GFN1-xTB (tight binding) gives tetragonal ordered Ge0.75Sn0.25 (P-4m2, #115) a shear modulus (Hill average) of 21.49 GPa, a Young's modulus (Hill average) of 58.24 GPa, an elastic constant C11 of 91.74 GPa, an elastic constant C12 of 55.93 GPa, an elastic constant C13 of 54.71 GPa and an elastic constant C33 of 89.46 GPa.

optB88-vdW gives orthorhombic tin monoxide (SnO) (Pmn2_1, #31) a shear modulus (Hill average) of 8.78 GPa, a Young's modulus (Hill average) of 22.16 GPa and a Poisson's ratio (Hill average) of 0.262.

GFN1-xTB (tight binding) gives rock-salt gallium arsenide a shear modulus (Hill average) of 22.80 GPa, a Young's modulus (Hill average) of 61.52 GPa, an energy relative to the zinc blende structure of 212.7 meV/atom, a Poisson's ratio (Hill average) of 0.349, a longitudinal speed of sound in a polycrystal of 4.015 km/s and a transverse speed of sound in a polycrystal of 1.933 km/s. Experiment gives GaAs (F-43m) a Young's modulus of 119 GPa (single crystal), a Poisson's ratio of 0.24, a longitudinal speed of sound of 5.09 km/s (298 K) and a transverse speed of sound of 3.35 km/s (single crystal, 300 K, piezoelectrically active shear mode). Experiment gives GaAs (zincblende, F-43m) a shear modulus of 48.8 GPa (isotropic polycrystal average).

PET-MAD-S 1.6 (machine-learned potential) predicts that monoclinic Y6InAlN8 (C2/m, #12) has a shear modulus (Hill average) of 93.41 GPa, a Young's modulus (Hill average) of 234.3 GPa, a Poisson's ratio (Hill average) of 0.254, a longitudinal speed of sound in a polycrystal of 6.868 km/s, a transverse speed of sound in a polycrystal of 3.942 km/s and an elastic Debye temperature of 546.2 K.

PET-OMat-S (machine-learned potential) gives orthorhombic Au3CuNi2Sn2 (Amm2, #38) a shear modulus (Hill average) of 25.82 GPa, a Young's modulus (Hill average) of 71.02 GPa, a Poisson's ratio (Hill average) of 0.375, a longitudinal speed of sound in a polycrystal of 3.258 km/s, a transverse speed of sound in a polycrystal of 1.456 km/s and an elastic Debye temperature of 189.5 K.

PET-OMat-S (machine-learned potential) gives monoclinic LuScAl4O8 (C2/m, #12) a shear modulus (Hill average) of 56.66 GPa and a Young's modulus (Hill average) of 151.7 GPa.

GFN1-xTB (tight binding) predicts that hexagonal ZrWS4 (P-6m2, #187) (remark: doubtful: it relaxed to a cell whose proportions differ from the given one's by over 8%) has a shear modulus (Hill average) of 24.33 GPa, a Young's modulus (Hill average) of 64.08 GPa, an elastic constant C11 of 148.6 GPa, an elastic constant C12 of 57.84 GPa and an elastic constant C13 of 18.47 GPa.

PET-OMat-S (machine-learned potential) gives rhombohedral InBP2 (R3m, #160) a shear modulus (Hill average) of 44.82 GPa, a Young's modulus (Hill average) of 113.4 GPa, an elastic constant C11 of 116.6 GPa, an elastic constant C12 of 36.95 GPa, an elastic constant C13 of 61.30 GPa and an elastic constant C33 of 218.8 GPa.

PET-OMat-S (machine-learned potential) predicts that Cs2TlNiF6 (Fm-3m) has a shear modulus (Hill average) of 22.70 GPa, a Young's modulus (Hill average) of 58.77 GPa, an elastic constant C11 of 86.47 GPa, an elastic constant C12 of 28.25 GPa, an elastic constant C44 of 19.21 GPa and a Poisson's ratio (Hill average) of 0.294.

SevenNet-0 (machine-learned potential) gives Co10Pd5Ni (Pm) a shear modulus (Hill average) of 40.71 GPa and a Young's modulus (Hill average) of 113.0 GPa.

MACE-MPA-0 (machine-learned potential) gives PbCuS2 (P4/mmm) a shear modulus (Hill average) of 27.77 GPa, a Young's modulus (Hill average) of 72.76 GPa, an elastic constant C11 of 97.78 GPa, an elastic constant C12 of 52.26 GPa, an elastic constant C13 of 39.22 GPa and an elastic constant C33 of 117.7 GPa.

DFT (LDA) gives diamond cubic silicon (Fd-3m, #227) a shear modulus (Hill average) of 62.55 GPa, a Young's modulus (Hill average) of 154.3 GPa, an elastic constant C11 of 160.2 GPa, an elastic constant C12 of 64.77 GPa and an elastic constant C44 of 74.95 GPa. Experiment gives it a shear modulus of 65.97 GPa (298 K, quasi-isotropic), a Young's modulus of 169 GPa (single crystal, bulk crystal), a C11 of 165.8 GPa (single crystal, 300 K), a C12 of 64 GPa (single crystal, 300 K) and a C44 of 79.62 GPa (diamond, 298 K, p-type, 410 ohm cm, ultrasound).

EAM (force field) gives Mo (Fm-3m) (remark: doubtful: the cell is unstable against strain in DFT) a shear modulus (Hill average) of 53.41 GPa, a Young's modulus (Hill average) of 141.5 GPa, an elastic constant C11 of 174.9 GPa, an elastic constant C12 of 113.9 GPa, an elastic constant C44 of 77.71 GPa and a Poisson's ratio (Hill average) of 0.324. Experiment gives Mo (Im-3m) a Young's modulus of 343 GPa (298 K, wire). Experiment gives Mo (bcc, Im-3m) a shear modulus of 120 GPa and a Poisson's ratio of 0.293.

PET-OMat-S (machine-learned potential) gives BaAg2Se2 (I4/mmm) a shear modulus (Hill average) of 17.43 GPa, a Young's modulus (Hill average) of 46.56 GPa, an elastic constant C11 of 81.32 GPa, an elastic constant C12 of 25.23 GPa, an elastic constant C13 of 33.79 GPa and an elastic constant C33 of 77.00 GPa.

PET-OMAD-S (machine-learned potential) predicts that cubic tungsten trioxide has a shear modulus (Hill average) of 125.0 GPa, a Young's modulus (Hill average) of 318.3 GPa, an elastic constant C11 of 614.2 GPa, an elastic constant C12 of 43.82 GPa and an elastic constant C44 of 66.56 GPa.

PET-OMat-S (machine-learned potential) gives β-titanium (remark: doubtful: the cell is unstable against strain in DFT) a shear modulus (Hill average) of 13.35 GPa and a Young's modulus (Hill average) of 38.23 GPa. When it is measured, the shear modulus is 15.3 GPa (β (bcc), 1273 K, average computed from measured single-crystal constants). When Ti (P63/mmc) is measured, the Young's modulus is 107 GPa (in tension).

MACE-MPA-0 (machine-learned potential) predicts that Ga2CS (R3m) has a shear modulus (Hill average) of 41.41 GPa, a Young's modulus (Hill average) of 104.9 GPa, an elastic constant C11 of 160.2 GPa, an elastic constant C12 of 58.19 GPa, an elastic constant C13 of 26.07 GPa and an elastic constant C33 of 138.8 GPa.

SevenNet-0 (machine-learned potential) predicts that tetragonal SmPd2Al2 (I4/mmm, #139) (remark: doubtful: it relaxed to a cell whose proportions differ from the given one's by over 8%) has a shear modulus (Hill average) of 33.06 GPa, a Young's modulus (Hill average) of 90.58 GPa, an elastic constant C11 of 149.0 GPa, an elastic constant C12 of 103.0 GPa, an elastic constant C13 of 99.36 GPa and an elastic constant C33 of 144.1 GPa.

MACE-MPA-0 (machine-learned potential) predicts that rhombohedral MgGeCSe (R3m, #160) has a shear modulus (Hill average) of 13.40 GPa, a Young's modulus (Hill average) of 37.26 GPa, an elastic constant C11 of 110.3 GPa, an elastic constant C12 of 50.61 GPa, an elastic constant C13 of 24.76 GPa and an elastic constant C33 of 95.72 GPa.

PET-OMat-S (machine-learned potential) predicts that monoclinic TlGaSTe (Pm, #6) (remark: doubtful: it relaxed to a cell whose proportions differ from the given one's by over 8%) has a shear modulus (Hill average) of 7.26 GPa, a Young's modulus (Hill average) of 18.57 GPa, a Poisson's ratio (Hill average) of 0.279, a longitudinal speed of sound in a polycrystal of 2.005 km/s, a transverse speed of sound in a polycrystal of 1.110 km/s and an elastic Debye temperature of 117.8 K.

MACE-MPA-0 (machine-learned potential) predicts that orthorhombic V2SnSiO8 (Imm2, #44) has a shear modulus (Hill average) of 101.3 GPa, a Young's modulus (Hill average) of 264.3 GPa, a Poisson's ratio (Hill average) of 0.304, a longitudinal speed of sound in a polycrystal of 8.435 km/s, a transverse speed of sound in a polycrystal of 4.476 km/s and an elastic Debye temperature of 684.4 K.

PET-OMat-S (machine-learned potential) gives tetragonal Fe2Co3Pt3 (P4mm, #99) a shear modulus (Hill average) of 88.51 GPa, a Young's modulus (Hill average) of 220.2 GPa, an elastic constant C11 of 215.4 GPa, an elastic constant C12 of 101.3 GPa, an elastic constant C13 of 110.8 GPa and an elastic constant C33 of 213.8 GPa.

DFT-PBE predicts that trigonal ordered Ga0.5Al0.5Sb (P3m1, #156) has a shear modulus (Hill average) of 27.08 GPa, a Young's modulus (Hill average) of 68.05 GPa, an elastic constant C11 of 87.19 GPa, an elastic constant C12 of 30.38 GPa, an elastic constant C13 of 20.35 GPa and an elastic constant C33 of 102.5 GPa.

DFT-PBEsol predicts that cubic HfZn (Pm-3m, #221) has a shear modulus (Hill average) of 52.13 GPa, a Young's modulus (Hill average) of 137.8 GPa, an elastic constant C11 of 160.4 GPa, an elastic constant C12 of 112.4 GPa, an elastic constant C44 of 87.10 GPa and a Poisson's ratio (Hill average) of 0.321.